{"compound": "TaNb3VN5", "space_group": "Cm", "system": "-2.4% biaxial strain in the (001) plane", "method": "PBEsol", "DOS within ~0.2 eV of EF [states/eV per atom]": 0.133, "energy relative to the unstrained structure [meV/atom]": 28.67, "average in-plane normal stress (+ tensile, − compressive) [GPa]": -19.28}
{"compound": "GeSiN₂O", "space_group": "Cm, #8", "method": "PET-OMat-S (machine-learned potential)", "mean atomic volume [Å³ per atom]": 13.1}
{"compound": "Ag₂Ga₂SeSTe₂", "system": "2D form, in the In₂Ga₂SeSTe₂ lattice", "method": "PBEsol+D3(BJ)", "ionisation energy [eV]": 3.73}
{"compound": "tantalum carbide (TaC)", "space_group": "P6₃mc, #186", "system": "in the TaN lattice", "method": "LAK", "DOS within ~0.2 eV of EF [states/eV per atom]": 0.683, "Fermi velocity averaged over the Fermi surface [10⁵ m/s]": 4.146}
{"compound": "ScN", "space_group": "P63mc", "system": "on the lattice of InN", "experiment": "ScN (Fm-3m): highest zone-centre phonon 340.7 cm⁻¹ (film, spectroscopic ellipsometry)", "method": "PBE", "remark": "without LO-TO splitting", "top zone-centre optical mode [cm⁻¹]": 505}
{"compound": "yttrium hafnium titanium oxide (Y₂HfTiO₇)", "space_group": "Cm, #8", "system": "biaxially strained by +1% in the (100) plane", "method": "HSE06", "calculated smallest valence-to-conduction band gap at the same k-point [eV]": 6.029}
{"compound": "Cd3S2Se", "space_group": "P-3m1", "system": "+0.5% biaxial strain in the (10-10) plane", "method": "PBEsol+SOC", "calculated band gap [eV]": 0.00}
{"compound": "CoPd2NiGe4", "space_group": "Pm", "system": "+2% biaxial strain in the (001) plane, other dimensions held", "method": "PBEsol", "DOS within ~0.2 eV of EF [states/eV per atom]": 0.350, "energy relative to the unstrained structure [meV/atom]": 11.82, "average in-plane normal stress (+ tensile, − compressive) [GPa]": 6.344}
{"compound": "tin sulfide (SnS₂)", "space_group": "I-42d, #122", "method": "PET-OMAD-S+D3(BJ) (machine-learned potential)", "θD from the mean sound velocity [K]": 209.1}
{"compound": "lead germanide (PbGe₃)", "space_group": "R3m, #160", "system": "in the SnGe₃ lattice", "method": "PBEsol", "mean nearest-neighbor separation [Å]": 2.493, "average Pb-site bond length (4 nearest neighbors) [Å]": 2.633}
{"compound": "FeZnAsCl", "space_group": "Cm, #8", "system": "under biaxial strain of +2.4% in the (001) plane, other dimensions fixed", "method": "LDA", "remark": "doubtful", "DOS within ~0.4 eV of EF [states/eV per atom]": 0.933}
{"compound": "LiSbS₂", "space_group": "R-3m, #166", "method": "PBE+D3", "mean atomic volume [Å³ per atom]": 20.0}
{"compound": "Mg-Bi compound MgBi", "space_group": "P-6m2, #187", "system": "biaxially strained by +1% in the (0001) plane", "method": "PET-OMAD-S (machine-learned potential)", "lowest q = 0 optical phonon frequency ν_opt (minus sign if imaginary) [cm⁻¹]": 124.0}
{"compound": "ordered Ge₁.₅Si₁.₅N₄", "space_group": "C2, #5", "system": "biaxially strained by +1.2% in the (010) plane", "method": "PBE", "energy relative to the unstrained structure [meV/atom]": 2.869, "average in-plane normal stress (+ tensile, − compressive) [GPa]": 3.732}
{"compound": "GaBNSb", "space_group": "P-6m2, #187", "method": "PBE+D3(BJ)", "density ρ [g/cm³]": 4.561, "mean nearest-neighbor separation [Å]": 2.026, "lattice constant a [Å]": 3.510, "lattice constant c [Å]": 7.381, "average Sb-site bond length (3 nearest neighbors) [Å]": 2.026}
{"compound": "Zr2Ga", "space_group": "I4/mcm", "experiment": "volume 20.39 Å³/atom (diffraction)", "method": "LAK", "mean atomic volume [Å³ per atom]": 21.3}
{"compound": "InTe", "system": "sheet, +0.5% uniaxial strain in its plane, at right angles to a shortest lattice vector", "method": "PBE", "E_vac − E_CBM [eV]": 4.10}
{"compound": "CoCuAl2", "space_group": "P-6m2", "method": "EAM (force field)", "remark": "doubtful: it relaxed to a cell whose proportions differ from the given one's by over 8%", "elastic tensor component C44 [GPa]": 19.08, "Poisson's ratio (Hill)": 0.352, "longitudinal wave speed cL in a polycrystal [km/s]": 4.628, "speed of sound (shear waves, polycrystal) [km/s]": 2.211, "θD from the mean sound velocity [K]": 307.4}
{"compound": "nickel oxide (NiO)", "space_group": "P4/nmm, #129", "experiment": "NiO (bunsenite, Fm-3m): density 6.67 g/cm³", "method": "rVV10", "density ρ [g/cm³]": 5.734, "mean nearest-neighbor separation [Å]": 1.921, "lattice constant a [Å]": 3.762, "lattice constant c [Å]": 3.057, "average Ni-site bond length (4 nearest neighbors) [Å]": 1.921}
{"compound": "TlNb4O5F", "space_group": "P4/mmm", "method": "SevenNet-l3i5 (machine-learned potential)", "lowest q = 0 optical phonon frequency ν_opt (minus sign if imaginary) [cm⁻¹]": 30.88}
{"compound": "Ta-W compound TaW₂", "space_group": "Fmmm, #69", "method": "PBEsol", "remark": "without LO-TO splitting", "top zone-centre optical mode [cm⁻¹]": 194}
{"compound": "Ga2NP", "space_group": "P-4m2", "method": "PBE", "elastic tensor component C44 [GPa]": 81.60}
{"compound": "Ba-Hg compound BaHg", "space_group": "Pm-3m, #221", "system": "biaxially strained by -1% in the (001) plane", "method": "optB86b-vdW", "remark": "without LO-TO splitting", "top zone-centre optical mode [cm⁻¹]": 79}
{"compound": "ordered HgS₀.₅Se₀.₅", "space_group": "P3m1, #156", "method": "vdW-DF-C09", "mean atomic volume [Å³ per atom]": 28.0}
{"compound": "Al-Rh compound Al₂Rh", "space_group": "P4/mmm, #123", "system": "applied [100]–[001] shear of +2.25%", "method": "PET-OMat-S (machine-learned potential)", "energy relative to the unstrained structure [meV/atom]": 1.506, "shear stress τ [GPa]": 1.262}
{"compound": "vacancy-ordered double perovskite Rb₂SnCl₆", "experiment": "a = 10.02 Å (single crystal, 105 K, single-crystal X-ray diffraction)", "method": "PBE", "lattice constant a [Å]": 10.42, "density ρ [g/cm³]": 2.947, "mean nearest-neighbor separation [Å]": 2.742}
{"compound": "TiPd₆Ge₃Si₃", "space_group": "P3m1, #156", "method": "PBE", "remark": "not the ground state", "mean atomic volume [Å³ per atom]": 15.9}
{"compound": "Ru2FeNi", "space_group": "C2/m", "system": "-2.4% biaxial strain in the (001) plane", "method": "PBEsol", "mean atomic volume [Å³ per atom]": 11.8}
{"compound": "A15 Nb₃Ge", "experiment": "volume 17.25 Å³/atom (diffraction)", "method": "PET-OMAD-S (machine-learned potential)", "mean atomic volume [Å³ per atom]": 16.7}
{"compound": "lithium indium oxide (LiInO₂)", "space_group": "P4/mmm, #123", "method": "SevenNet-l3i5 (machine-learned potential)", "lowest q = 0 optical phonon frequency ν_opt (minus sign if imaginary) [cm⁻¹]": -348.5}
{"compound": "Fe-Ni compound FeNi₂", "space_group": "I4/mmm, #139", "system": "biaxially strained by +2.4% in the (001) plane", "experiment": "unstrained FeNi2 (awaruite, Pm-3m): density 8.1 g/cm³ (natural mineral, specific gravity, minor Co, S and SiO2)", "method": "PBEsol", "lattice constant a [Å]": 2.531, "lattice constant c [Å]": 10.16, "density ρ [g/cm³]": 8.837, "mean nearest-neighbor separation [Å]": 2.461, "shortest bond length from Fe to its first coordination sphere [Å]": 2.461, "longest Fe–X distance (X = first-shell neighbor) [Å]": 2.531}
{"compound": "tantalum zirconium sulfide (TaZrS₄)", "space_group": "P-6m2, #187", "system": "in the TaMoS₄ lattice", "method": "PBE+D3(BJ)", "mean nearest-neighbor separation [Å]": 2.472, "average Zr-site bond length (6 nearest neighbors) [Å]": 2.496}